[PBE+D3(BJ)] trigonal ordered InSe₀.₅S₀.₅ (P3m1): lattice parameter along the a axis = 3.960 Å, length of lattice vector c = 16.32 Å, calculated density = 5.104 g/cc, mean NN distance = 2.598 Å, minimum first-shell coordination distance d_min of S = 2.551 Å, longest S–X distance (X = first-shell neighbor) = 2.552 Å
[DFT (PBE)] wurtzite-derived ZnSiN₂: lattice parameter along the a axis = 5.283 Å, unit-cell parameter b = 6.310 Å, length of lattice vector c = 5.072 Å, calculated density = 4.772 g/cc, mean NN distance = 1.828 Å, minimum first-shell coordination distance d_min of Si = 1.748 Å; vs measured: a = 5.246, b = 6.28, c = 5.022 Å (powder XRD, on the paper's own axes)
[DFT (PBEsol)] FeSi-type CrSi, +1% uniaxial strain along [111]: lattice parameter along the a axis = 4.555 Å, calculated density = 5.628 g/cc, mean NN distance = 2.289 Å, minimum first-shell coordination distance d_min of Si = 2.285 Å, longest Si–X distance (X = first-shell neighbor) = 2.834 Å, ⟨ε⊥⟩ = -0.245 %; vs measured: unstrained CrSi (cubic T^4_1, P213): a = 4.607 Å (powder, XRD); unstrained CrSi (cubic, P213): density = 5.43 g/cm³ (theoretical density)
[DFT (PBEsol)] monoclinic PbGe₃Te₄ (Cm): lattice parameter along the a axis = 12.19 Å, unit-cell parameter b = 8.558 Å, length of lattice vector c = 4.314 Å, calculated density = 6.907 g/cc, mean NN distance = 2.878 Å, cell angle beta (conventional cell) = 91.10 deg
[DFT (PBE)] trigonal ordered Ge₀.₃₇₅Si₀.₆₂₅ (P3m1): lattice parameter along the a axis = 3.926 Å, length of lattice vector c = 12.98 Å, calculated density = 3.435 g/cc, mean NN distance = 2.405 Å
[DFT (LDA)] orthorhombic Fe₂CoNi (Pmmm), -2% biaxial strain in the (001) plane: lattice parameter along the a axis = 2.366 Å, unit-cell parameter b = 3.366 Å, length of lattice vector c = 4.898 Å, calculated density = 9.764 g/cc, mean NN distance = 2.366 Å, minimum first-shell coordination distance d_min of Fe = 2.366 Å
[DFT (PBE)] HfZrW3Ti3Si8 (Pmm2), +2.4% biaxial strain in the (001) plane: lattice parameter along the a axis = 3.212 Å, unit-cell parameter b = 8.269 Å, length of lattice vector c = 9.651 Å, calculated density = 7.707 g/cc, mean NN distance = 2.660 Å, minimum first-shell coordination distance d_min of Zr = 2.763 Å
[DFT (PBEsol)] Mo₃S₅Te, nanosheet: lattice parameter along the a axis = 5.521 Å, mean NN distance = 2.425 Å, thickness d from the bottommost to the topmost atom = 3.499 Å, minimum first-shell coordination distance d_min of Te = 2.698 Å, longest Te–X distance (X = first-shell neighbor) = 2.698 Å